Simulation summary

With r2SCAN+U+rVV10, we obtain for KNiVS4 [P4_2/mnm, No. 136] a K_0 of 23 GPa. Calculations on In18WN20 [Pmn2_1, No. 31] with HSE06 yield a calculated band gap E_g of 0.98 eV. Calculations on CuTe [P-3m1, No. 164] with r2SCAN+rVV10 yield an atomic volume of 23.8 A^3/atom. In experiments on CuTe (Pmmn), the volume is 21.37 Å³/atom (diffraction). Calculations on Na2AgTiCl6 [P-31c, No. 163] with r²SCAN yield a calculated band gap E_g of 0.68 eV. With r2SCAN+rVV10, we obtain for the (41-50) surface plane of HgZn6O7 [R3, No. 146] an IE (semilocal DFT) of 6.02 eV and a semilocal electron affinity χ = E_vac − E_C of 5.63 eV. With r²SCAN, we obtain for SmCu(CN2)2 [Pbcn, No. 60] (remark: 4f moments left out) a total magnetic moment per atom of 0.00 Bohr magnetons per atom. Calculations on AgBiS2 [P3m1, No. 156] with r²SCAN yield a K_0 of 62 GPa. With r²SCAN, we obtain for the (110) surface plane of SrLaMgSbO6 [P2_1, No. 4] (remark: may be polar) a surface energy of 1.51 J m⁻². With r2SCAN+U, we obtain for GdTi(BO3)2 [P-1, No. 2] (remark: the magnetic order is undecided) a total magnetic moment per atom of 0.00 Bohr magnetons per atom. With r²SCAN, we obtain for GaRh3O6 [R-3, No. 148] a crystallographic density D_x of 7.59 g/cm³, an energy relative to competing phases of 41 meV atom⁻¹ and a crystal binding energy relative to isolated atoms of 4.78 eV/atom. Calculations on the (211) surface plane of CePt12 [I4/mmm, No. 139] with PBEsol yield a surface energy of 1.72 J m⁻². With r2SCAN+U, we obtain for VMoO5 [P4/n, No. 85] a maximum local magnetic moment of 0.66 μB, a J_s of 0.00 T and a magnetic energy difference ΔE = E_other − E_FM (lowest-energy other order) of -12.9 meV per magnetic atom. Measurements on it find an ordered moment of 0.41 μB (for V, 2 K, neutron powder diffraction).